Simulation summary

According to dielectric-dependent hybrid r2SCAN, BeS (F-43m) has a computed bandgap of 4.77 eV. Measurements on it find a band gap of 5.5 eV.
According to dielectric-dependent hybrid r2SCAN, Al₂O₃ (R-3c) has a computed bandgap of 10.28 eV. In the lab, it shows a band gap of 8.8 eV.